Calculated properties

1. calcite-type strontium carbonate, under uniaxial strain of -1.5% in the [1-100] direction: HSE06@PBE calculated lowest direct bandgap 6.704 eV
2. tetragonal ScInN2 [P4/mmm], at a pressure of 6 GPa: r2SCANh calculated lowest direct bandgap 2.093 eV
3. monoclinic GaAlAsP [Pm], -4.5% strain along the [010] axis, no transverse cell relaxation: HSE06@PBE calculated lowest direct bandgap 1.643 eV
4. cubic Sr2InVO6 [Fm-3m]: GLLB-SC calculated lowest direct bandgap 3.229 eV
5. tetragonal Sr2InTaO6 [I4/m], at the lattice parameters of Sr2GaTaO6: DFT-LDA calculated lowest direct bandgap 4.707 eV; vs experiment: unstrained Sr2InTaO6 (P21/c): band gap = 3.84 eV (powder, diffuse reflectance)
6. Ba2Cd2BiAsF2 [P4mm], -1% biaxial strain in the (001) plane: r²SCAN calculated lowest direct bandgap 0.871 eV
7. cubic titanium dioxide (TiO2) [Fd-3m], (001) in-plane biaxial strain of +2.25%, no out-of-plane cell relaxation: HSE calculated lowest direct bandgap 4.778 eV; vs experiment: unstrained TiO2 (anatase, I41/amd): smallest direct gap = 3.98 eV (experiment quoted from earlier work)
8. trigonal InGaN2 [P3m1], at a pressure of 6 GPa: HSEsol calculated lowest direct bandgap 1.404 eV; vs experiment: In0.5Ga0.5N (alloy, wurtzite, P63mc): band gap = 1.75 eV (film, 295 K, optical absorption)